Crystal & Space group & expt. & Theory & Cell volume per atom [Å3/atom] \\
\hline
NiSi2 & Fm-3m, No. 225 & volume 13.17 Å³/atom (diffraction) & BEEF-vdW & 13.5 \\